{"compound": "Cd3ZnS3Se", "space_group": "P3m1", "method": "LDA", "volume [Å^3/atom]": 23.2}
{"compound": "Ba2CaLaSb2", "space_group": "P-4m2, tetragonal", "method": "r²SCAN+SOC", "volume [Å^3/atom]": 38.5}
{"compound": "MoN2", "space_group": "P63/mmc, hexagonal", "system": "under 5 GPa", "method": "WC", "volume [Å^3/atom]": 9.2}
{"compound": "rocksalt CdS", "space_group": "Fm-3m, cubic", "system": "+2% (111) biaxial strain", "method": "PBEsol", "volume [Å^3/atom]": 20.2, "expt.": "unstrained CdS (F-43m): volume = 24.81 Å³/atom (diffraction)"}
{"compound": "Ti6NbMoC4", "space_group": "R3m, rhombohedral", "method": "SevenNet-l3i5 (machine-learned potential)", "volume [Å^3/atom]": 13.2}
{"compound": "NbW2Mo9", "space_group": "Immm, orthorhombic", "system": "+0.75% (010) biaxial strain", "method": "r²SCAN", "volume [Å^3/atom]": 16.0}
{"compound": "Ba2Ag5LaSe5S", "space_group": "Cm, monoclinic", "system": "-0.5% (010) biaxial strain", "method": "r²SCAN", "volume [Å^3/atom]": 26.0}
{"compound": "HfZrSi2As2", "space_group": "P4mm, tetragonal", "method": "vdW-DF-cx", "volume [Å^3/atom]": 17.7}
{"compound": "wolframite-type ScTaO4", "system": "uniaxially strained by -3% along [010]", "method": "HSE12s+SOC", "volume [Å^3/atom]": 11.3}
{"compound": "TiCuAl2", "space_group": "P4/mmm, tetragonal", "method": "LDA", "volume [Å^3/atom]": 13.9}
{"compound": "In2Al4AsP3Sb2", "space_group": "C2, monoclinic", "method": "PBEsol", "volume [Å^3/atom]": 25.0}
{"compound": "TiAgGa", "space_group": "Amm2, orthorhombic", "method": "PBEsol", "volume [Å^3/atom]": 16.0}
{"compound": "Ca2HfOS3", "space_group": "Immm, orthorhombic", "method": "LAK", "volume [Å^3/atom]": 21.2}
{"compound": "BaSrN6Cl2", "space_group": "Pm, monoclinic", "method": "LAK", "volume [Å^3/atom]": 18.5}
{"compound": "AgAu2TeSe3I", "space_group": "Cm", "system": "+3% uniaxial strain along [001]", "method": "vdW-DF3-opt2", "remark": "doubtful: it relaxed to a cell whose proportions differ from the given one's by over 8%", "volume [Å^3/atom]": 27.6}
{"compound": "CdZn2S2Se", "space_group": "C222, orthorhombic", "method": "PBEsol", "volume [Å^3/atom]": 19.7}